- trigonal Ru3PtNi2 (P3m1, No. 156): GGA-PBEsol cell volume per atom 13 Å³/atom
- orthorhombic ScNbO4 (Pnc2, No. 30): GGA-PBEsol (remark: doubtful) hole eff. mass (directional harmonic avg.) 2.763 m₀
- monoclinic Sr2HgO2Br2 (C2/m, No. 12): HSE06+BSE ground-state direct-exciton binding energy 1.033 eV, excitation energy of the lowest-lying bright excitonic state 4.277 eV, refractive index at λ = 589 nm from the Bethe–Salpeter equation 2.120
- tetragonal La2Cr2O3Te2 (I4/mmm, No. 139): PBEsol+DMFT (remark: not the ground state) maximum long-time d-shell magnetic moment in the paramagnetic phase 3.841 μB, max. d-shell μ_inst 3.926 μB
- orthorhombic LaYIn2S6 (Pmn21, No. 31): Hartree-Fock calculated E_gap 8.7 eV
- rhombohedral CsAuF6 (R-3m, No. 166): GGA-PBEsol (remark: without LO-TO splitting) ω_max(Γ) 616 cm^-1 [experimental value: CsAuF6 (R-3): highest zone-centre phonon 640 cm⁻¹ (powder, infrared absorption)]
- trigonal SrAu2AgZn2 (P-3m1, No. 164): HSE06 DOS within ~0.2 eV of EF 0.366 states/eV per atom
- tetragonal CaPtGeSi2 (I4mm, No. 107): r²SCAN cell volume per atom 18 Å³/atom
- Zr2CoNi (P21/m): HSE06 cell volume per atom 16 Å³/atom
- monoclinic ordered SrTi0.5Zr0.5O3 (C2/m, No. 12): MACE-MPA-0 (machine-learned potential) cell volume per atom 13 Å³/atom
- tetragonal Fe2Ga (I4/mcm, No. 140): r²SCAN magnetic moment per atom 1.7 μ_B/atom
- tetragonal B7N4P3 (I-4m2, No. 119): r²SCAN min. optical phonon freq. at Γ (imag. as negative) 193.0 cm^-1, lattice thermal conductivity at 300 K, averaged over x, y and z 102.0 W/(m K), 300 K lattice thermal conductivity (LTC) transverse to the c axis 123.5 W/(m K), isotropic average of the lattice thermal conductivity tensor at 300 K in the absence of isotopic disorder 110.8 W/(m K)